NbNi2 [Immm], +3.6% biaxial strain in the (001) plane by HSE06 hybrid DFT → electronic density of states near the Fermi level (within about 0.2 eV) 0.475 states/eV per atom, ⟨v_F⟩ 5.372 10⁵ m/s
PdSn₂ [Fm3̄m, cubic], -1.5% axial strain in the [001] direction by MS0 → electronic density of states near the Fermi level (within about 0.2 eV) 0.345 states/eV per atom, ⟨v_F⟩ 9.934 10⁵ m/s, elastic strain energy 1.760 meV per atom, uniaxial stress (tension positive) -1.441 GPa
Hf₄Mn [I4/m, tetragonal], lattice fixed to that of Ta₄Mn by DFT-LDA → electronic density of states near the Fermi level (within about 0.2 eV) 0.934 states/eV per atom
W₂Ru₃Al₃ [P6̄m2, hexagonal] by r2SCAN meta-GGA (remark: doubtful) → electronic density of states near the Fermi level (within about 0.2 eV) 0.588 states/eV per atom
BaPt₄Al [F4̄3m, cubic] by r2SCAN meta-GGA → electronic density of states near the Fermi level (within about 0.2 eV) 0.309 states/eV per atom
Ti3MoIn2 [P4/mmm] by DFT-LDA → electronic density of states near the Fermi level (within about 0.2 eV) 0.652 states/eV per atom
PdNiInSn [F-43m] by mBEEF → electronic density of states near the Fermi level (within about 0.2 eV) 0.283 states/eV per atom, ⟨v_F⟩ 9.271 10⁵ m/s
Ti2PtPd3 [Pmm2] by DFT (PBEsol) → electronic density of states near the Fermi level (within about 0.2 eV) 0.730 states/eV per atom, Voigt–Reuss–Hill shear modulus 56.35 GPa, Young's modulus (Voigt–Reuss–Hill average) 154.4 GPa, Drude plasma energy ħω_p averaged over directions 4.176 eV, orientationally averaged ρλ figure of merit 11.30 10⁻¹⁶ Ω m², Poisson's ratio ν_H in the Hill approximation 0.370
Y3PdAl5 [P-62m] by LDA (VWN) → electronic density of states near the Fermi level (within about 0.2 eV) 0.324 states/eV per atom
TiPdGe [P6̄2m, hexagonal] by MS1 → electronic density of states near the Fermi level (within about 0.2 eV) 0.487 states/eV per atom
Ti4C2GeZn [P-6m2] by SCAN → electronic density of states near the Fermi level (within about 0.2 eV) 0.429 states/eV per atom
YPt₂Li [I4/mmm, tetragonal], lattice fixed to that of YPt₂Cu by r²SCAN+SOC → electronic density of states near the Fermi level (within about 0.2 eV) 0.475 states/eV per atom, ⟨v_F⟩ 5.054 10⁵ m/s
Ta₂CoAl₃ [R3̄m, rhombohedral] by BEEF-vdW → electronic density of states near the Fermi level (within about 0.2 eV) 0.820 states/eV per atom, Voigt–Reuss–Hill shear modulus 115.3 GPa, Young's modulus (Voigt–Reuss–Hill average) 283.6 GPa, elastic tensor component C11 317.4 GPa, elastic tensor component C12 90.33 GPa, elastic tensor component C13 104.0 GPa
Ru₂NiCu [R3̄m, rhombohedral] by HSE06 hybrid DFT → electronic density of states near the Fermi level (within about 0.2 eV) 0.792 states/eV per atom, ⟨v_F⟩ 4.798 10⁵ m/s
NbSnS₂Se₂ [P3̄m1, trigonal], (0001) in-plane biaxial strain of -1.2% by HSE06+D3(BJ) → electronic density of states near the Fermi level (within about 0.2 eV) 0.278 states/eV per atom, elastic strain energy 3.581 meV per atom, average in-plane normal stress (+ tensile, − compressive) -2.324 GPa
PtTe [P6₃/mmc, hexagonal] by DFT-LDA → electronic density of states near the Fermi level (within about 0.2 eV) 0.550 states/eV per atom, ⟨v_F⟩ 6.573 10⁵ m/s
WTiSiGe3 [Amm2] by MS-B86bl → electronic density of states near the Fermi level (within about 0.2 eV) 0.366 states/eV per atom
MnNbAl [P6₃/mmc, hexagonal], lattice fixed to that of TiNbAl by HSE06 hybrid DFT (remark: doubtful) → electronic density of states near the Fermi level (within about 0.2 eV) 0.483 states/eV per atom
TiCoGe [P6̄2m, hexagonal], -2.4% axial strain in the [112̄0] direction by r2SCAN meta-GGA → electronic density of states near the Fermi level (within about 0.2 eV) 0.602 states/eV per atom, spin polarisation near the Fermi level 16.48 %, maximum spin magnetic moment on a single atom 0.666 μB, elastic strain energy 5.028 meV per atom, uniaxial stress (tension positive) -4.992 GPa
Au₂Si [Cmc2₁, orthorhombic] by optB88-vdW → electronic density of states near the Fermi level (within about 0.2 eV) 0.132 states/eV per atom
TiCu2Ag [P4mm] by DFT (PBEsol) → electronic density of states near the Fermi level (within about 0.2 eV) 0.748 states/eV per atom, ⟨v_F⟩ 3.899 10⁵ m/s, Voigt–Reuss–Hill shear modulus 38.88 GPa, Young's modulus (Voigt–Reuss–Hill average) 106.8 GPa, elastic tensor component C11 163.5 GPa, elastic tensor component C12 117.8 GPa
Zn₄Al [Cmmm, orthorhombic], lattice fixed to that of Au₄Al by HSE06 hybrid DFT → electronic density of states near the Fermi level (within about 0.2 eV) 0.281 states/eV per atom
Pd₂AuIn₄ [C2/m, monoclinic], under +4.5% shear between [010] and [001] by BLYP → electronic density of states near the Fermi level (within about 0.2 eV) 0.429 states/eV per atom, elastic strain energy 2.583 meV per atom, shear stress 0.767 GPa
CoIrSi4 [R-3m] by r²SCAN+SOC → electronic density of states near the Fermi level (within about 0.2 eV) 0.300 states/eV per atom
CaPtSiGe₂ [I4mm, tetragonal], (110) in-plane biaxial strain of +2.4% by PBEsol+SOC → electronic density of states near the Fermi level (within about 0.2 eV) 0.315 states/eV per atom
body-centered cubic elemental tantalum, -1.2% axial strain in the [111] direction by WC → electronic density of states near the Fermi level (within about 0.2 eV) 1.368 states/eV per atom, ⟨v_F⟩ 5.913 10⁵ m/s, Drude plasma energy ħω_p averaged over directions 8.901 eV, ab-plane unscreened plasma frequency 8.899 eV, unscreened plasma frequency along c 8.906 eV, orientationally averaged ρλ figure of merit 4.206 10⁻¹⁶ Ω m²; vs expt.: unstrained Ta (Im-3m): plasma energy = 7.2 eV (295 K, Drude fit), plasma energy = 6.2 eV
BaAu₂Bi₂ [P2₁/m, monoclinic], lattice fixed to that of BaAu₂Sb₂ by HSE06 hybrid DFT → electronic density of states near the Fermi level (within about 0.2 eV) 0.286 states/eV per atom
LiRhIn₂ [Fm3̄m, cubic] by r2SCAN meta-GGA → electronic density of states near the Fermi level (within about 0.2 eV) 0.351 states/eV per atom, ⟨v_F⟩ 9.537 10⁵ m/s, Drude plasma energy ħω_p averaged over directions 7.157 eV, orientationally averaged ρλ figure of merit 9.455 10⁻¹⁶ Ω m²
Pt2GeSi [Fm-3m], on the lattice of Ru2GeSi by DFT (PBEsol) → electronic density of states near the Fermi level (within about 0.2 eV) 0.303 states/eV per atom, ⟨v_F⟩ 10.11 10⁵ m/s
TiHfTaGe₆ [P2, monoclinic] by N12 → electronic density of states near the Fermi level (within about 0.2 eV) 0.305 states/eV per atom
LaRhAs [I4₁md, tetragonal], (001) in-plane biaxial strain of -2.25% by DFT (PBEsol) → electronic density of states near the Fermi level (within about 0.2 eV) 0.510 states/eV per atom, elastic strain energy 6.995 meV per atom, average in-plane normal stress (+ tensile, − compressive) -2.413 GPa
δ-AuSn [P6₃/mmc, hexagonal], +3% strain along the [11̄00] axis, no transverse cell relaxation by r²SCAN+D3(BJ) → electronic density of states near the Fermi level (within about 0.2 eV) 0.326 states/eV per atom, ⟨v_F⟩ 11.79 10⁵ m/s